Compound, Symmetry, System, Functional, Remark, Result, observed
ZnCdSSe, P3m1, "+3.6% [0001] uniaxial strain, lateral dimensions fixed", LDA, -, strain energy Es 11.17 meV atom⁻¹; σ_uniaxial (tensile > 0) 4.285 GPa, -
Zn5S2Se2Te, I-4m2, -, PET-MAD-S 1.6 (machine-learned potential), -, volume 22.5 Å3/atom, -
In₄PAs₃, R3m, +1.2% strain applied along the [11-20] axis, r2SCAN, -, strain energy Es 0.983 meV atom⁻¹; σ_uniaxial (tensile > 0) 0.948 GPa, -
Ru2PdNi2Si10, R3m, -, PET-OMat-S (machine-learned potential), -, G_VRH 25.46 GPa; polycrystalline Young's modulus (Hill) 72.16 GPa; single-crystal elastic constant C11 176.3 GPa; single-crystal elastic constant C12 121.7 GPa; single-crystal elastic constant C13 133.0 GPa; single-crystal elastic constant C33 175.6 GPa, -
FeLiP₂O₇, P2₁, FM, HSE06, -, calculated electronic band gap 3.65 eV, "FeLiP2O7 (P21): optical gap = 2.58 eV (single crystal, absorption edge in optical transmission)"
Co2Pt5RuSi8, Cm, -, PBEsol, -, ΔEf -0.73 eV atom⁻¹, -
Ni₂Zn₃Ge (nickel zinc germanide), Fd-3m, -, PBE, -, max. atomic spin moment ms 0.000 μB, -
anatase HfO₂, -, "(001) biaxial strain, ε = -1%", MACE-MPA-0+D3(BJ) (machine-learned potential), -, strain energy Es 2.267 meV atom⁻¹; average in-plane stress (tensile positive) -2.577 GPa, -
Mn-Fe compound MnFe₃, Cmmm, -, PBEsol, doubtful, ΔEf 0.04 eV atom⁻¹, -
Pb₂TiSnO₆ (lead titanium tin oxide), Pmm2, pressure: 8 GPa, GW (G0W0 from PBEsol), -, calculated minimum direct band gap 3.979 eV, -
Mn-Ru-Co-Pb compound MnRuCo₂Pb₂, P-3m1, -, PET-OMat-S (machine-learned potential), -, volume 15.9 Å3/atom, -
ZnSiN2, R-3m, -, PBEsol, -, me* 0.43 mₑ, -
GeSi₃O₈, C2/m, "(001) biaxial strain, ε = -1.6%", SevenNet-0 (machine-learned potential), -, volume 8.3 Å3/atom, -
SnTiMoTe₆ (tin titanium molybdenum telluride), Cm, -, PBE, -, lattice parameter a 15.33 Å; cell length b 3.737 Å; c lattice constant 9.477 Å; mass per unit volume 6.548 g/cm³; avg. NN distance rNN 2.788 Å; β (conventional cell) 106.2 deg, -
MnP-type SnPd, -, "(010) biaxial strain, ε = -0.5%", PBEsol, -, calculated electronic band gap 0.00 eV, "unstrained SnPd (B31, Pnma): band gap = 0 eV (a metal, no gap)"
NiCo₃GeSi₃, Pm, -, r2SCAN, -, mass per unit volume 6.835 g/cm³; avg. NN distance rNN 2.271 Å; lattice parameter a 5.185 Å; cell length b 3.111 Å; c lattice constant 5.910 Å; β (conventional cell) 90.15 deg, -
BaSrTi₂O₆ (barium strontium titanium oxide), Fm-3m, -, GW (G0W0 from PBE), -, calculated minimum direct band gap 3.350 eV, "BaSrTi2O6 (alloy, Pm-3m): smallest direct gap = 3.96 eV (film, optical transmittance)"
Zr₃Ti₃C₄ (zirconium titanium carbide), P3m1, -, r2SCAN, doubtful: it includes the strain energy of another functional's geometry, ΔEf -0.81 eV atom⁻¹, -
Ga₂In₅P₄As₃, R3m, "(11-20) biaxial strain, ε = +2%", GFN1-xTB (tight binding), -, strain energy Es 6.778 meV atom⁻¹; average in-plane stress (tensile positive) 2.150 GPa, -
ScCu₂InO₄ (scandium copper indium oxide), P-3m1, "biaxially strained by +2% in the (0001) plane, cell otherwise fixed", r2SCAN, -, calculated minimum direct band gap 1.399 eV, -
VPt2Si3, Pmc21, -, PBEsol, -, ΔEf -0.69 eV atom⁻¹, -
AlGaNP, Cm, "(010) biaxial strain, ε = -2%", PBEsol, -, directionally averaged hole effective mass (harmonic mean) 0.268 mₑ; strain energy Es 8.414 meV atom⁻¹; average in-plane stress (tensile positive) -4.416 GPa, -
RuPdGe (ruthenium palladium germanide), P4/nmm, "(001) biaxial strain, ε = +1.5%", PET-OMat-S (machine-learned potential), -, strain energy Es 2.901 meV atom⁻¹; average in-plane stress (tensile positive) 1.901 GPa, -
WS₂ (tungsten sulfide), -, 2D form, PBE, -, valence band maximum below the vacuum level 5.69 eV, -